With WC, we obtain for La3ScBr3 (space group Pm-3m) (on the lattice of La3GaBr3) a density of states N(E) averaged over approximately EF ± 0.2 eV of 1.311 states/eV per atom.
With LDA, we obtain for N3 Nb1 Ta1 Ti1 (space group #44) ((010)-plane biaxial strain: +3.6%) a density of states N(E) averaged over approximately EF ± 0.2 eV of 0.390 states/eV per atom, a strain-induced change in total energy of 55.04 meV/atom and an average in-plane normal stress (+ tensile, − compressive) of 21.48 GPa.
With GGA-PBE, we obtain for C2 Ge2 Si3 Sn1 (space group #156) a density of states N(E) averaged over approximately EF ± 0.2 eV of 0.196 states/eV per atom.
Calculations on Cu1 In1 O1 Te1 (space group #25) with RPBE+D3 yield a density of states N(E) averaged over approximately EF ± 0.2 eV of 0.309 states/eV per atom and a mean magnitude of the group velocity on the Fermi surface of 4.008 10⁵ m/s.
Calculations on Ga1 Ge2 Sc1 Te5 (space group #156) with revPBE yield a density of states N(E) averaged over approximately EF ± 0.2 eV of 0.368 states/eV per atom.
Calculations on a sheet of NbSSe (+1% biaxial strain in its plane) with GFN1-xTB (tight binding) yield a density of states N(E) averaged over approximately EF ± 0.2 eV of 1.553 states/eV per atom, a strain-induced change in total energy of 1.672 meV/atom and a mean in-plane 2D stress (positive = tensile) of 0.694 N/m.
With LDA, we obtain for Cd1 O2 Sn1 (space group #129) (at the lattice parameters of SnGeO₂) (remark: doubtful) a density of states N(E) averaged over approximately EF ± 0.2 eV of 0.130 states/eV per atom.
With r2SCAN+rVV10, we obtain for D022 titanium trialuminide a density of states N(E) averaged over approximately EF ± 0.2 eV of 0.399 states/eV per atom and a mean magnitude of the group velocity on the Fermi surface of 5.043 10⁵ m/s.
Calculations on Sn2SiC (space group R3m) (at 2 GPa) with rev-vdW-DF2 yield a density of states N(E) averaged over approximately EF ± 0.2 eV of 0.386 states/eV per atom and a mean magnitude of the group velocity on the Fermi surface of 7.310 10⁵ m/s.
Calculations on Ge1 P2 Pb1 (space group #122) with GGA-PBEsol (remark: doubtful) yield a density of states N(E) averaged over approximately EF ± 0.2 eV of 0.045 states/eV per atom.
With LDA, we obtain for Pb2 Pd1 (space group #140) ((001)-plane biaxial strain: +1%) a density of states N(E) averaged over approximately EF ± 0.2 eV of 0.502 states/eV per atom.
Calculations on Ge3 Pd3 Ta1 Ti2 (space group #38) ((100)-plane biaxial strain: +3%) with LDA yield a density of states N(E) averaged over approximately EF ± 0.2 eV of 0.565 states/eV per atom.
Calculations on Bi2RuAlO6 (space group R-3) with GGA-PBE yield a density of states N(E) averaged over approximately EF ± 0.2 eV of 0.434 states/eV per atom, an electron spin polarization in an energy window around EF of -91.69 % and a largest local magnetic moment (spin contribution) of 0.563 μB.
With MS2, we obtain for TiReS2Te2 (space group P3m1) a density of states N(E) averaged over approximately EF ± 0.2 eV of 0.643 states/eV per atom.
With LDA (VWN), we obtain for Fe3 Mn1 (space group #10) (+2.25% shear, axes [001] and [010]) a density of states N(E) averaged over approximately EF ± 0.2 eV of 1.177 states/eV per atom, a mean magnitude of the group velocity on the Fermi surface of 2.572 10⁵ m/s, an electron spin polarization in an energy window around EF of 36.80 % and a largest local magnetic moment (spin contribution) of 2.063 μB.
With LDA, we obtain for Cu2NI (space group I-4m2) a density of states N(E) averaged over approximately EF ± 0.2 eV of 0.679 states/eV per atom and a mean magnitude of the group velocity on the Fermi surface of 3.534 10⁵ m/s.
With WC, we obtain for Ba2 Cr1 S6 V1 (space group #164) (at the lattice parameters of Ba₂TiVS₆) a density of states N(E) averaged over approximately EF ± 0.2 eV of 0.368 states/eV per atom, an electron spin polarization in an energy window around EF of 54.25 % and a largest local magnetic moment (spin contribution) of 2.295 μB.
With rev-vdW-DF2, we obtain for Ga3NSb2 (space group Immm) (on the lattice of In3NSb2) a density of states N(E) averaged over approximately EF ± 0.2 eV of 0.359 states/eV per atom.
With GGA-PBE, we obtain for a sheet of HgSiCSe (+1.5% biaxial strain in its plane) a density of states N(E) averaged over approximately EF ± 0.2 eV of 0.402 states/eV per atom, a strain-induced change in total energy of 3.876 meV/atom and a mean in-plane 2D stress (positive = tensile) of 1.517 N/m.
With r²SCAN, we obtain for Si2 Ti1 Zr1 (space group #26) (uniaxial strain ε = +2% along [100]) a density of states N(E) averaged over approximately EF ± 0.2 eV of 0.242 states/eV per atom.
With vdW-DF, we obtain for AuZn (space group P63/mmc) a density of states N(E) averaged over approximately EF ± 0.2 eV of 0.237 states/eV per atom.
Calculations on Ag2 As1 F1 In2 (space group #99) (pressure: 10 GPa) with GGA-PBE yield a density of states N(E) averaged over approximately EF ± 0.2 eV of 0.265 states/eV per atom.
With AM05, we obtain for Nb1 Rh1 (space group #51) a density of states N(E) averaged over approximately EF ± 0.2 eV of 1.022 states/eV per atom and a mean magnitude of the group velocity on the Fermi surface of 3.989 10⁵ m/s.
Calculations on C2 V1 W1 (space group #25) ((100)-plane biaxial strain: -1.5%) with vdW-DF-C09 yield a density of states N(E) averaged over approximately EF ± 0.2 eV of 0.693 states/eV per atom, a mean magnitude of the group velocity on the Fermi surface of 3.196 10⁵ m/s, a strain-induced change in total energy of 9.661 meV/atom and an average in-plane normal stress (+ tensile, − compressive) of -11.29 GPa.
Calculations on Li4 Nb1 O4 (space group #87) (uniaxial strain ε = +1% along [100]) with GGA-PBE yield a density of states N(E) averaged over approximately EF ± 0.2 eV of 0.031 states/eV per atom, a strain-induced change in total energy of 0.245 meV/atom and a uniaxial stress σ (positive in tension) of 0.792 GPa.
With AM05, we obtain for Hf1 Mo4 Nb1 Ru2 (space group #123) a density of states N(E) averaged over approximately EF ± 0.2 eV of 1.100 states/eV per atom.
With WC, we obtain for hcp Pd (space group P63/mmc) (at 6 GPa) a density of states N(E) averaged over approximately EF ± 0.2 eV of 2.185 states/eV per atom and a mean magnitude of the group velocity on the Fermi surface of 2.425 10⁵ m/s.
Calculations on Mo₂GaC MAX phase (space group #194) ((0001)-plane biaxial strain: +1.5%) with GGA-PBE yield a density of states N(E) averaged over approximately EF ± 0.2 eV of 0.567 states/eV per atom.
Calculations on Co3 Cr1 Si4 (space group #146) with GGA-PBE yield a density of states N(E) averaged over approximately EF ± 0.2 eV of 0.848 states/eV per atom, an electron spin polarization in an energy window around EF of -11.26 % and a largest local magnetic moment (spin contribution) of 0.280 μB.
With GGA-PBE, we obtain for ruthenia (space group #136) (uniaxial strain ε = +1% along [001]) a density of states N(E) averaged over approximately EF ± 0.2 eV of 0.538 states/eV per atom.
In the lab, Mo (Im-3m) shows a shear modulus of 120 GPa (polycrystal, arc-cast), a Young's modulus of 330 GPa (bcc, 293 K), a C11 of 455 GPa (single crystal) and a C12 of 163 GPa (body-centered cubic, quoted earlier experiment). Calculations on body-centered cubic molybdenum with r2SCAN+rVV10 yield a density of states N(E) averaged over approximately EF ± 0.2 eV of 0.559 states/eV per atom, a mean magnitude of the group velocity on the Fermi surface of 8.422 10⁵ m/s, a GH of 130.5 GPa, an E_VRH of 338.9 GPa, a second-order elastic constant C11 of 505.0 GPa and a second-order elastic constant C12 of 167.2 GPa.
Calculations on RuNi2AgAl4 (space group P4/mmm) with GGA-PBE yield a density of states N(E) averaged over approximately EF ± 0.2 eV of 0.466 states/eV per atom.